infinite-layer LaNiO2 by optB86b-vdW (remark: in its own antiferromagnetic order) -> net magnetic moment 0.00 μB per atom
hexagonal PbFe12O19 (space group P63/mmc) by RPBE -> net magnetic moment 0.62 μB per atom [expt.: saturation moment per atom 0.581 μB (M-type hexagonal ferrite (magnetoplumbite), 0 K)]
AlB2-type CrB2 (space group P6/mmm) by r2SCAN0 -> net magnetic moment 0.79 μB per atom
bcc Cs by MS2 -> net magnetic moment 0.00 μB per atom
TiAl3-type VPt3 by BEEF-vdW (remark: in its own antiferromagnetic order) -> net magnetic moment 0.00 μB per atom [expt.: saturation moment per atom 0.025 μB (4.2 K, high-field magnetization to 150 kOe)]
orthorhombic MnNb2O6 (space group Pbcn) by B3LYP (remark: in its own antiferromagnetic order) -> net magnetic moment 0.00 μB per atom
hcp Tm (space group P63/mmc) by r2SCANh (remark: 4f moments left out) -> net magnetic moment 0.68 μB per atom [expt.: saturation moment per atom 7.14 μB (extrapolated to 0 K)]
spinel CuRh2S4 by r2SCANh -> net magnetic moment 0.10 μB per atom
alpha-Fe2O3 (space group R-3c) by LAK (remark: in its own antiferromagnetic order) -> net magnetic moment 0.00 μB per atom [expt.: saturation moment per atom 0.002 μB (α (hematite), in a saturating field, along perpendicular to [111], weak ferromagnetic moment of canted antiferromagnet)]
hexagonal La5Ge3 (space group P63/mcm) by r2SCAN+D4 -> net magnetic moment 0.18 μB per atom
A15 Cr3Ga by vdW-DF2 -> net magnetic moment 0.00 μB per atom
A15 Nb3Pb (space group Pm-3n) by r2SCAN+D3 -> net magnetic moment 0.04 μB per atom
EuSe2 (space group I4/mcm) by HSEsol -> net magnetic moment 2.33 μB per atom [expt.: saturation moment per atom 2.333 μB (tetragonal, single crystal, in a saturating field, 2 K, isothermal magnetisation)]
NiCr2O4 (space group Fd-3m) by rev-vdW-DF2 -> net magnetic moment 0.14 μB per atom [expt.: saturation moment per atom 0.043 μB (spinel)]
C15 LuFe2 by PBE+D3 -> net magnetic moment 0.96 μB per atom [expt.: saturation moment per atom 0.95 μB (lower end of the range 2.85-3.00 quoted from two earlier measurements)]
Ti2AlC MAX phase (space group P63/mmc) by AM05 -> net magnetic moment 0.00 μB per atom
alpha-CoI2 (space group P-3m1) by BEEF-vdW (remark: in its own antiferromagnetic order) -> net magnetic moment 0.00 μB per atom
monoclinic KYbSiS4 (space group P21) by rVV10 -> net magnetic moment 0.14 μB per atom
Ir3Ge7-type Mo3Sb7 by rev-vdW-DF2 -> net magnetic moment 0.00 μB per atom
uraninite (UO2) by revTPSS -> net magnetic moment 0.67 μB per atom
K2FeGe3Se8 (space group P21) by RPBE (remark: it relaxed far from the starting structure) -> net magnetic moment 0.00 μB per atom
Th7Rh3 (space group P63mc) by PBE -> net magnetic moment 0.00 μB per atom
monoclinic TaNi3 by optB88-vdW -> net magnetic moment 0.00 μB per atom
Ba2GdNbO6 double perovskite (space group I4/m) by r2SCAN+rVV10 -> net magnetic moment 0.70 μB per atom